We ran GGA-PBEsol on D022 Al3Nb and found that its cell parameter a is 3.823 Å, its cell parameter along the c axis is 8.567 Å, its ρ is 4.611 g cm⁻³, its mean distance to the closest neighbouring atom is 2.703 Å and its separation of the closest pair of atoms is 2.703 Å. Experiment gives Al3Nb (I4/mmm) a = 3.845, c = 8.601 Å (diffraction). Experiment gives Al3Nb (DO22, I4/mmm) a density of 4.5 g/cm³ (approximate). When neutral V_{H} (site 1 of 2) in a sheet of CaH4CdO4 (20 atoms per supercell) is calculated with HSE06@PBE, the calculated ε(lowest unoccupied) − ε(highest occupied) is 2.339 eV, the total magnetization of the cell is 1 μB and the max. atomic spin moment ms is 0.455 μB. When As_{Te} (next to 3 Sb) in a sheet of BiSbSTe2 (12.5% As-doped) is calculated with HSE (remark: doubtful: the k-mesh, or the interpolation on it, may be too coarse), the total magnetization of the cell is 0.500 μB and the max. atomic spin moment ms is 0.080 μB. When a two-dimensional crystal of orthorhombic GeSe (2-layer slab) is calculated with r2SCAN+rVV10 (remark: doubtful), the cleavage energy Ecl is 0.5 J/m².